Compound, Symmetry, Case, experiment, Functional, Remark, Result
Cd₃SeTe₂, "P3m1, No. 156", "(112̄0) face, 9.2 Å film", -, PBE0@PBE, -, calculated band gap 2.65 eV
NbMn, "R3̄m, No. 166", "(101̄0) face, 4.3 Å film", -, PBE, doubtful, mean distance to the nearest neighbour 2.370 Å; distance between the film's outermost nuclei 3.941 Å; shortest distance between two atoms 2.305 Å
ordered Mg₀.₂Zn₀.₈O, "R3̄m, No. 166", "neutral vacancy on the magnesium sublattice, 40-atom cell", -, PBE, doubtful, net spin moment of the cell 1.96 μB
ordered Si₀.₅Ge₂.₅N₄, "Pm, No. 6", "neutral silicon-on-germanium antisite defect (site 1 of 5), 28-atom cell, from the pure elements", -, LDA, doubtful: it includes the strain energy of another functional's geometry, formation energy -2.44 eV
HfZrV2S8, C2/m, -, -, PBE, doubtful: it includes the strain energy of another functional's geometry, energy of mixing from HfVS4 and ZrVS4 in the P2/m structure -0.486 meV/atom
Cs₂HF, "R3̄m, No. 166", "(112̄0) face, 6.6 Å film", -, PET-MAD-S 1.6 (machine-learned potential), -, surface energy 0.28 J/m2
rocksalt potassium chloride, "Fm3̄m, No. 225", "(001) face, 18.7 Å film", KCl (Fm-3m): ionisation energy 8.6 eV (slow-electron absorption), PBEsol, -, ionization energy 6.25 eV
Si₅C, "Imm2, No. 44", "(100) face, 7.1 Å film", -, PBEsol, -, mean distance to the nearest neighbour 2.005 Å; distance between the film's outermost nuclei 5.881 Å; shortest distance between two atoms 1.801 Å